r2SCAN predicts that MgHfZnGa (Pmmm) (+0.75% (010) biaxial strain) has a lowest optical phonon at the zone centre (negative if imaginary) of 119.2 cm⁻¹.

DSH gives CsInS2 (I-4m2) a calculated smallest direct gap of 3.507 eV.

AM05 predicts that ordered MgS₀.₄Se₀.₄Te₀.₂ (R3m) has a formation energy of -1.14 eV per atom.

r2SCAN gives Sr₂HfTe₄ (Pbam) a formation energy of -1.51 eV per atom.

vdW-DF-cx predicts that NiPt₅Co₂ (I4/mmm) has a density of states within about 0.4 eV of the Fermi level of 1.366 states/eV per atom, a spin polarisation near the Fermi level of -53.52 % and a largest spin moment on one atom of 1.890 μB.

r2SCAN gives Lu₂ZrO₅ (C2/c) a volume of 13.7 Å³ per atom.

mBEEF predicts that Ag₂LaPtGa (I4mm) (lattice parameters set to Mg₂LaPtGa values) has a density of states within about 0.2 eV of the Fermi level of 0.404 states/eV per atom.

r2SCAN predicts that Cs₂Al₂P₂S (C2/m) has a formation energy of -0.98 eV per atom.

r²SCAN-L predicts that ordered Hf₀.₅Ti₀.₅NiGe₂ (P4mm) (at a pressure of 10 GPa) has a volume of 14.3 Å³ per atom.

vdW-DF3-opt2 predicts that PbGe₄O₉ (lead tetragermanate) (C2) has a calculated band gap of 3.76 eV.

HISS gives HgIn₄As₄O (R3m) a calculated band gap of 0.17 eV.

r2SCAN predicts that MgAgCl₃ (P3̄1m) (+2.4% (112̄0) biaxial strain) has a lowest optical phonon at the zone centre (negative if imaginary) of 25.74 cm⁻¹, a mean electronic relative permittivity of 3.133 and a long-wavelength refractive index (mean over directions) of 1.770.

SevenNet-l3i5 (machine-learned potential) gives Zn₈Al (I4/mmm) an elastic constant C11 of 79.26 GPa, an elastic constant C12 of 84.18 GPa, an elastic constant C13 of 66.17 GPa, an elastic constant C33 of 98.09 GPa and an elastic constant C44 of -1.93 GPa.

SevenNet-l3i5 (machine-learned potential) predicts that NaRb₂TeF (P4/mmm) has a bulk modulus of 22 GPa.

HISS+SOC predicts that ordered AgGaS₀.₅Te₁.₅ (C2) has a calculated smallest direct gap of 1.675 eV, a hole mass (harmonic mean over directions) of 0.247 m_e, a shear modulus (Hill average) of 20.19 GPa, a Young's modulus (Hill average) of 53.49 GPa, a Poisson's ratio (Hill average) of 0.325 and a longitudinal speed of sound in a polycrystal of 3.689 km/s.

HSE06 gives TiCoPtGa (I4̄m2) (at a pressure of 2 GPa) a lowest optical phonon at the zone centre (negative if imaginary) of 145.7 cm⁻¹.

TASK gives CaCu5-type SrPt₅ (+2.4% (101̄0) biaxial strain, out-of-plane dimension fixed) a density of states within about 0.2 eV of the Fermi level of 0.585 states/eV per atom.

As measured, SiO2 (P42/mnm) at ambient pressure has an optical gap of 8.75 eV (single crystal, 290 K, optical absorption threshold). HSE06 gives quartz (silica) (P3₂21) (at a pressure of 8 GPa) a calculated smallest direct gap of 8.508 eV.

r2SCAN gives Rb₂CaThSe₄ (P2/m) (remark: without LO-TO splitting) a highest zone-center phonon of 203 cm⁻¹.

SCAN predicts that CuAl₃ (C2/m) has a density of states within about 0.2 eV of the Fermi level of 0.340 states/eV per atom and a mean Fermi velocity of 11.19 10⁵ m/s.

r²SCAN+SOC predicts that V2CuPd5 (I4/mmm) has a formation energy of -0.20 eV per atom.

r2SCAN predicts that ordered Ge₀.₇₅Si₀.₂₅ (Pmma) (+1.5% (010) biaxial strain) has an energy relative to the unstrained cell of 5.605 meV/atom and a mean in-plane stress, positive in tension of 2.656 GPa.

PBEsol gives In3Al2P2As3 (R3m) a volume of 24.9 Å³ per atom.

HSE06 gives Cs₂AgTaSe₄ (Fddd) (under uniaxial strain of +1% in the [010] direction) a calculated smallest direct gap of 3.091 eV.

r²SCAN+rVV10 predicts that Cd3Mn3Se4Te2 (P3m1) (on the lattice of Mg3Mn3Se4Te2) has a magnetic moment of 1.25 μB per atom.

Measurements on unstrained In2S3 (R-3c) find a = 6.561, c = 17.57 Å (diffraction). Measurements on unstrained In2S3 (β, I41/amd) find a density of 4.63 g/cm³ (300 K). HSE06 gives corundum-type indium sulfide (-3% (112̄0) biaxial strain) a lattice constant a of 6.492 Å, a lattice constant c of 17.14 Å, a density of 5.042 g/cm³, a mean distance to the nearest neighbour of 2.518 Å, a shortest distance from S to its first shell of neighbours of 2.508 Å and a longest distance from S to its first shell of neighbours of 2.747 Å.

HSE06+D3(BJ) gives HfW3Se7Te (P3m1) a density of states within about 0.4 eV of the Fermi level of 0.096 states/eV per atom.

r2SCAN predicts that Ti₂WNi (Fm3̄m) (under uniaxial strain of +1.5% in the [001] direction) has a calculated band gap of 0.00 eV.

PBEsol gives ordered Sr₀.₅Ca₀.₅Mn₂Ge₂ (Cmmm) (remark: without LO-TO splitting) a highest zone-center phonon of 291 cm⁻¹.

r2SCAN gives BaGa₅ (P6/mmm) a calculated band gap of 0.00 eV.

PBEsol gives CdIr₂Sn₂ (P3̄m1) a density of states within about 0.2 eV of the Fermi level of 0.432 states/eV per atom, a shear modulus (Hill average) of 51.00 GPa, a Young's modulus (Hill average) of 137.4 GPa, an elastic constant C11 of 202.8 GPa, an elastic constant C12 of 113.0 GPa and an elastic constant C13 of 116.8 GPa.

TM predicts that LiSrCuF6 (P312) has a magnetic moment of 0.22 μB per atom.